Task: estimate the hybrid DFT (HSE06) result for Li2CdSiS3Te [Cm].
Answer: m$_e$* 0.26 m_0

Task: estimate the MACE-MPA-0 (machine-learned potential) result for Cr$_2$Ca$_2$O$_5$ [No. 123] (remark: not the ground state).
Answer: bulk modulus K 130 GPa

Task: estimate the PBEsol+DMFT result for AgCo$_2$S$_4$ [No. 227] (at a pressure of 7.5 GPa).
Answer: max. long-lived d moment (PM state) 0.075 μB, largest instantaneous d-electron local moment 1.304 μB and m*/m$_{band}$ 1.108

Task: estimate the r2SCAN+rVV10 result for Cu$_3$CdPd [No. 15].
Answer: calculated E$_{gap}$ 0.00 eV

Q: What does hybrid DFT (HSE06) give for Hg$_2$Pd$_5$Mg [No. 139]?
A: The V/N is 16.4 Å3/atom.

Task: estimate the hybrid DFT (HSE06) result for aluminum orthoarsenate [No. 63].
Answer: calculated density 4.351 g cm⁻³, average nearest-neighbor distance 1.706 angstrom, lattice parameter a 5.304 angstrom, b 7.909 angstrom, lattice constant c 6.037 angstrom and average of the 4 shortest interatomic distances from the As site 1.691 angstrom
When AlAsO4 (alarsite, P3121) is measured, the density is 3.32 g/cm³.

Q: What does DFT (LDA) give for AlB2-type hafnium diboride [No. 191]?
A: The minimum optical phonon frequency ω$_{min}$ at the Γ point (imaginary modes negative) is 457.2 cm-1.

Task: estimate the DFT (r2SCAN) result for HfSSe [No. 3] (remark: doubtful: it includes the strain energy of another functional's geometry).
Answer: formation energy per atom -1.33 eV atom⁻¹

Task: estimate the DFT-PBEsol result for Cu$_3$AgCo$_2$ [No. 123].
Answer: magnetic moment 0.55 μ_B/atom

Q: What does DFT (r2SCAN) give for CuAgBaAs$_2$ [No. 129]?
A: The V/N is 21.5 Å3/atom.

Q: What does DFT (r2SCAN) give for Ca$_3$SiO [No. 74] (-1.5% equibiaxial strain in (010))?
A: The V/N is 20.4 Å3/atom.
Experimentally, unstrained Ca3SiO (Pnma) has a volume of 20.98 Å³/atom (diffraction).

Q: What does MACE-MPA-0 (machine-learned potential) give for CuDyOSe [No. 129] (-2.25% equibiaxial strain in (100))?
A: The V/N is 16.1 Å3/atom.